Compound & Symmetry & System & Theory & Cell volume per atom [Å3/atom] & experimental value \\
\hline
monoclinic AsSi & - & at 6 GPa & SCAN+rVV10 & 19.7 & - \\
AcLaNa2Se4 & P2/m, No. 10 & - & r²SCAN & 29.6 & - \\
AuMgZn2 & I4/mmm, No. 139 & - & SCAN & 15.1 & - \\
1T-Te2V & P-3m1, No. 164 & - & rVV10 & 26.6 & Te2V (C2/m): volume = 24.47 Å³/atom (diffraction) \\